Crystal  Space group  System  Functional  Result  expt.
wurtzite CdS  P63mc  +4.5% biaxial strain in the (0001) plane  M06  computed smallest direct gap 2.421 eV  unstrained CdS (wurtzite, P63mc): band gap 2.5 eV
O1 Sb2 Sr5 Te1  P4/mmm  on the lattice of Ba5Sb2OTe  PBEsol  computed smallest direct gap 1.045 eV  -
Al1 Ga2 N3  Imm2  +2% biaxial strain in the (001) plane, other dimensions held  M06  computed smallest direct gap 4.109 eV  Al1 Ga2 N3 (alloy, P63mc): band gap 4.09 eV (film, photoluminescence peak)
Cl6 Sr1 Th1  R-3  +1.5% shear strain between [11-20] and [0001]  PBEsol  computed smallest direct gap 4.819 eV  -
Ga3 In1 N4  P-43m  +2% uniaxial strain along [110]  HSE06  computed smallest direct gap 2.034 eV  In0.25Ga0.75N (alloy, wurtzite, P63mc): band gap 2.71 eV (film, spectroscopic ellipsometry)
Ba1 Cu2 Se2  I4/mmm  -  r²SCAN  computed smallest direct gap 0.690 eV  Ba1 Cu2 Se2 (Pnma): band gap 1.63 eV (diffuse reflectance)
Cs3 Mo1 Na1 O8 W1  P3m1  -  RS-DDH  computed smallest direct gap 7.960 eV  -
zinc-blende SiGe  -  +2.4% biaxial strain in the (110) plane  r²SCAN  computed smallest direct gap 1.433 eV  -
Mg1 O8 S2 Sr1  R-3  -  GW (G0W0@HSE06)  computed smallest direct gap 9.826 eV  -
Ca3 S8 Sn1 Sr3  R-3m  -  r²SCAN+D3(BJ)-ATM  computed smallest direct gap 1.494 eV  -
Al3 As8 B2 Ga3  R3m  -  HISS+SOC  computed smallest direct gap 0.978 eV  -
Ag1 Au1 Cl6  R-3  -1.5% biaxial strain in the (0001) plane  HSE06  computed smallest direct gap 1.586 eV  -
AlBAs2  P-4m2  on the lattice of AlBP2  HSE06  computed smallest direct gap 1.118 eV  -
Hf1 Li1 Pb1 Rh1  F-43m  -  HSE06  computed smallest direct gap 2.041 eV  -
C1 S1 Y2  R3m  -0.75% biaxial strain in the (11-20) plane  PBEsol0  computed smallest direct gap 1.680 eV  -
TeO3  R-3c  +1.6% biaxial strain in the (10-10) plane, other dimensions held  HSE03  computed smallest direct gap 2.400 eV  -
Al4 As2 In1 P3  Imm2  -3.6% biaxial strain in the (001) plane, other dimensions held  rSCAN  computed smallest direct gap 1.882 eV  -
Au2 Ge1 Hg1 S2 Te2  C2  -  HSE06  computed smallest direct gap 1.940 eV; harmonic average of the effective mass of holes over crystal directions 0.507 m_0  -
LuTaO4  I41/a  on the lattice of LuVO4  HSE06  computed smallest direct gap 6.274 eV  -
Cd2 Pb4 S3 Se3  C2/m  -  HSE06  computed smallest direct gap 1.348 eV  -
Al3 As2 In2 Sb3  R3m  -4.5% biaxial strain in the (0001) plane, other dimensions held  r²SCAN  computed smallest direct gap 0.923 eV  -
delafossite YCuO2  R-3m  -  r²SCAN+SOC  computed smallest direct gap 2.919 eV  -
Al1 Ga2 Na3 O6  C2/m  -  CAM-B3LYP  computed smallest direct gap 9.038 eV  -
1T-hafnium disulfide  -  -  DSH  computed smallest direct gap 2.873 eV  -